## VWRhAu (Pmmm)
r2SCAN meta-GGA results
density of states within about 0.2 eV of the Fermi level: 0.751 states/eV per atom
mean Fermi velocity: 3.828 10⁵ m/s
shear modulus (Hill average): 125.2 GPa
Young's modulus (Hill average): 323.4 GPa
Poisson's ratio (Hill average): 0.292
longitudinal speed of sound in a polycrystal: 5.316 km/s

## RbLi2As (No. 166)
MACE-MPA-0 (machine-learned potential) results
bulk modulus: 21 GPa

## Zr4O2SbS (No. 187)
HSE06 hybrid DFT results
formation energy: -1.68 eV per atom

## Hf2Pb (No. 140)
DFT-LDA results
volume: 21.9 Å³ per atom

## BaZrS3 (No. 12)
DFT (PBEsol) results
shear modulus (Hill average): 18.13 GPa
Young's modulus (Hill average): 47.74 GPa
Poisson's ratio (Hill average): 0.317
longitudinal speed of sound in a polycrystal: 3.933 km/s
transverse speed of sound in a polycrystal: 2.036 km/s
elastic Debye temperature: 233.1 K
measured: BaZrS3 (Pnma): Young's modulus 84.2 GPa (single crystal, nanoindentation)

## chalcopyrite AgGaTe2, +2.4% shear strain between [100] and [001]
DFT (PBEsol) results
energy relative to the unstrained cell: 1.319 meV/atom
shear stress: 0.590 GPa

## NaTlS2 (No. 160)
r2SCAN meta-GGA results
mean lattice thermal conductivity at 300 K: 1.351 W/(m K)
lattice thermal conductivity across the c axis at 300 K: 1.501 W/(m K)
lattice thermal conductivity along the c axis at 300 K: 1.050 W/(m K)
mean lattice thermal conductivity at 300 K with a single isotope of each element: 1.351 W/(m K)

## ScCoH6 (No. 166)
DFT (PBEsol) results
remark: doubtful: the gap is so narrow that the bands may be inverted
hole mass (harmonic mean over directions): 0.159 m_e

## GaNbO4 (No. 12)
HSE06 hybrid DFT results
calculated band gap: 5.13 eV

## BaRhAsO6 (No. 149), on the lattice of BaRhSbO6
DFT (PBEsol) results
lowest optical phonon at the zone centre (negative if imaginary): 75.45 cm⁻¹

## InGaPSb (No. 156), +4.5% shear strain between [0001] and [1-100]
HSE06 hybrid DFT results
calculated smallest direct gap: 0.533 eV
energy relative to the unstrained cell: 4.664 meV/atom
shear stress: 1.213 GPa

## Pb3ZnS2Se2 (No. 160)
r2SCAN+SOC results
volume: 26.5 Å³ per atom

## HfPbSi2O8 (No. 119)
r2SCAN meta-GGA results
remark: without LO-TO splitting
highest zone-center phonon frequency: 991 cm⁻¹

## AgAuSnO2 (No. 15)
BEEF-vdW results
volume: 18.3 Å³ per atom

## In4PSb3 (R3m), -4.5% biaxial strain in the (0001) plane, other dimensions held
r2SCAN+SOC results
density of states within about 0.2 eV of the Fermi level: 0.019 states/eV per atom
energy relative to the unstrained cell: 52.55 meV/atom
mean in-plane stress, positive in tension: -6.309 GPa

## half-Heusler TaIrGe
DFT (PBEsol) results
lowest optical phonon at the zone centre (negative if imaginary): 180.8 cm⁻¹
mean electronic relative permittivity: 18.41
long-wavelength refractive index (mean over directions): 4.290
birefringence (extraordinary less ordinary index): 0.000